Within vdW-DF-C09, 3R-MoSSe (space group R3m) is found to have a cell volume per atom of 18.6 Å^3/atom.
Within GGA-PBE, CoPtGeSi (space group Pm) (-1.5% (001) biaxial strain) is found to have a cell volume per atom of 14.1 Å^3/atom.
MgZn5O6 (space group R3) (-2% biaxial strain in the (0001) plane) was studied in rigid-ion Morse (force field), where its cell volume per atom equals 11.5 Å^3/atom.
PdAuSn8 (space group C222) was studied in GGA-PBEsol, where its cell volume per atom equals 24.2 Å^3/atom.
AsNbO4 (space group Pna21) (uniaxial [001] strain of +0.8%) was studied in MACE-MPA-0 (machine-learned potential), where its cell volume per atom equals 14.4 Å^3/atom.
Within DFT-LDA, AgCu2Sn (space group Pm) is found to have a cell volume per atom of 14.8 Å^3/atom.
Within PET-OMat-S (machine-learned potential), MnFePtNi (space group Cmmm) (under 4.5 GPa pressure) is found to have a cell volume per atom of 11.9 Å^3/atom.
Within GGA-PBEsol, L10 PtFe (space group P4/mmm) (under 1.5 GPa pressure) is found to have a cell volume per atom of 13.5 Å^3/atom. As measured, PtFe (P4/mmm) at ambient pressure has a volume of 13.70 Å³/atom (diffraction).
Within r²SCAN, L21 MnCo2Si is found to have a cell volume per atom of 10.9 Å^3/atom. Experimentally, it has a volume of 11.09 Å³/atom (diffraction).
Within TPSS, delta1-MoN is found to have a cell volume per atom of 10.2 Å^3/atom. In the lab, MoN (P63mc) shows a volume of 10.01 Å³/atom (diffraction).
Within DFT-LDA, WZrGe2Si2 (space group Amm2) is found to have a cell volume per atom of 15.2 Å^3/atom.
Within GGA-PBEsol, zincblende CdSe is found to have a cell volume per atom of 28.2 Å^3/atom. As measured, CdSe (P63mc) has a volume of 28.05 Å³/atom (diffraction).
Within GGA-PBE, Ir2Ag2AlAs (space group P4mm) is found to have a cell volume per atom of 17.4 Å^3/atom.
Within r²SCAN, SnGeTiSiO8 (space group Imm2) is found to have a cell volume per atom of 9.9 Å^3/atom.
trigonal LiNbO3 (starting from the R3c structure) was studied in SevenNet-0 (machine-learned potential), where its cell volume per atom equals 11.1 Å^3/atom. Experiment gives it a volume of 10.63 Å³/atom (293 K, diffraction).
Within GFN1-xTB (tight binding), ordered Si0.5Ge0.5 (space group Imm2) (-1.5% (100) biaxial strain) is found to have a cell volume per atom of 22.7 Å^3/atom.
Within GGA-PBEsol, ordered Sn0.5Si0.5C (space group P63mc) is found to have a cell volume per atom of 13.0 Å^3/atom.
WSeTe (space group P-6m2) was studied in rev-vdW-DF2, where its cell volume per atom equals 23.0 Å^3/atom.
Within PET-OMat-S+D3(BJ) (machine-learned potential), AlAsS2Se2 (space group P-4) is found to have a cell volume per atom of 26.0 Å^3/atom.
CaMgH4 (space group P21/m) (-1.5% biaxial strain in the (010) plane) was studied in GGA-PBE, where its cell volume per atom equals 10.5 Å^3/atom.
SiO2 (space group C2) (uniaxial [010] strain of -1%) was studied in non-SCC DFTB (tight binding), where its cell volume per atom equals 16.1 Å^3/atom. In the lab, unstrained SiO2 (P3121) shows a volume of 12.58 Å³/atom (diffraction).
Within GGA-PBE, ordered Hf0.25Ti0.75O2 (space group Cm) (-1.5% (100) biaxial strain) is found to have a cell volume per atom of 12.6 Å^3/atom.
Within MACE-MPA-0 (machine-learned potential), Fe3Ni5 (space group Pm) is found to have a cell volume per atom of 11.3 Å^3/atom.
ordered Ge0.5Si0.5O2 (space group Cmmm) (-1% (001) biaxial strain) was studied in PET-OMat-S (machine-learned potential), where its cell volume per atom equals 8.7 Å^3/atom.